V2CP MAX phase [P63/mmc] was studied in r2SCAN, where its volume equals 11.0 Å³ per atom.

LiMn2Te2I [Cmc21] was studied in r2SCAN, where its volume equals 32.4 Å³ per atom.

Within r2SCAN+rVV10, Al3AsO6 [R-3] is found to have a volume of 10.4 Å³ per atom.

Within r2SCAN, Ni2TiGe [Fm-3m] is found to have a volume of 12.4 Å³ per atom.

Mn3Cu3SiAs2 [P-62m] was studied in r2SCAN, where its volume equals 14.4 Å³ per atom.

Within r2SCAN, CdCl2-type zinc bromide [R-3m] is found to have a volume of 26.5 Å³ per atom. In experiments on ZnBr2 (I41/acd), the volume is 29.42 Å³/atom (diffraction).

Within r2SCAN, WPt [Pmma] is found to have a volume of 15.2 Å³ per atom.

Within r2SCAN+rVV10, Cs2CaYbCl6 [Fm-3m] is found to have a volume of 30.9 Å³ per atom.

Within r2SCAN+rVV10, LiH6AsO6 [P3] is found to have a volume of 7.1 Å³ per atom.

Within r2SCAN+rVV10, Tl2PdF4 [P4/mmm] is found to have a volume of 19.8 Å³ per atom.

Within HSE06, double perovskite Sr2FeIrO6 [C2/m] is found to have a volume of 12.1 Å³ per atom.

Cr5O9Cl6 [Pm] was studied in r2SCAN+rVV10, where its volume equals 20.2 Å³ per atom.